{"compound": "CdLu2S4 thiospinel", "method": "DFT-PBE", "calculated minimum direct band gap [eV]": 1.221, "measured": "band gap = 2.5 eV (powder, 300 K, optical)"}